Simulation summary

According to DFT (PBEsol), B19 VPt (Pmma) has a volume of 13.8 Å³/atom. In the lab, VPt (P4/mmm) shows a volume of 14.08 Å³/atom (diffraction).

At the r2SCAN meta-GGA level, spinel magnesium indium selenide shows a static permittivity of 12.8.

At the EAM (force field) level, AlTa8 (#139) (+0.5% biaxial strain in the (001) plane) shows a lowest optical phonon at the zone centre (negative if imaginary) of 66.93 cm⁻¹.

According to vdW-DF2, HfIrSn (#216) has a volume of 23.1 Å³/atom.

At the MS0 level, AuI2Li4N (#71) (remark: doubtful) shows a hole mass (harmonic mean over directions) of 0.831 m_e.

At the r2SCAN meta-GGA level, CaO6TiY2 (#146) shows a static permittivity of 18.3.

At the r2SCAN meta-GGA level, V8Pt (I4/mmm) shows a volume of 13.4 Å³/atom.

According to PET-MAD-S 1.6 (machine-learned potential), AsBi2S (#166) (remark: doubtful: it relaxed to a cell whose proportions differ from the given one's by over 8%) has a shear modulus (Hill average) of 21.94 GPa, a Young's modulus (Hill average) of 59.06 GPa, an elastic constant C11 of 94.51 GPa, an elastic constant C12 of 44.75 GPa, an elastic constant C13 of 54.95 GPa and an elastic constant C33 of 77.08 GPa.